Computed values

Formula  Symmetry  Case  experimental value  Method  Remark  Highest zone-center phonon [cm-1]
Cr$_{3}$Si  Pm$\bar{3}$n  -  -  LDA  without LO-TO splitting  436
RbO$_{3}$Cl  R3m  uniaxial strain ε = +1.6% along [1$\bar{1}$00]  -  PBE  without LO-TO splitting  876
Ir$_{3}$PdGeSi  Pmma  -  -  MACE-MPA-0 (machine-learned potential)  without LO-TO splitting  356
MoNb  Cmmm  (100) plane strained biaxially by +1.5%  -  PBEsol  without LO-TO splitting  239
Co$_{4}$Mn$_{2}$GeSb  R$\bar{3}$m  -  -  PET-OMat-S (machine-learned potential)  without LO-TO splitting  253
La$_{2}$Si$_{2}$O$_{7}$  P2$_{1}$/m  -  -  MACE-MPA-0+D3(BJ) (machine-learned potential)  without LO-TO splitting  1000
ScLaSi$_{2}$O$_{7}$  C2  -  -  PBE  without LO-TO splitting  930
TaScO$_{4}$  I$\bar{4}$m2  -  -  PBEsol  without LO-TO splitting  676
In$_{2}$Sc$_{2}$YN$_{5}$  R3m  -  -  MACE-MPA-0 (machine-learned potential)  without LO-TO splitting  563
GeBiSb$_{3}$Te$_{7}$  P3m1  -  -  rVV10  without LO-TO splitting  156
Li2MgZrO4  I-4m2  +1.6% uniaxial strain along [001]  -  PET-MAD-S 1.6 (machine-learned potential)  without LO-TO splitting  539
HfO2  P42/nmc  +3% shear strain between [001] and [100]  unstrained HfO2 (P21/c): highest zone-centre phonon = 773 cm⁻¹ (Raman scattering)  PET-OMat-S (machine-learned potential)  without LO-TO splitting  661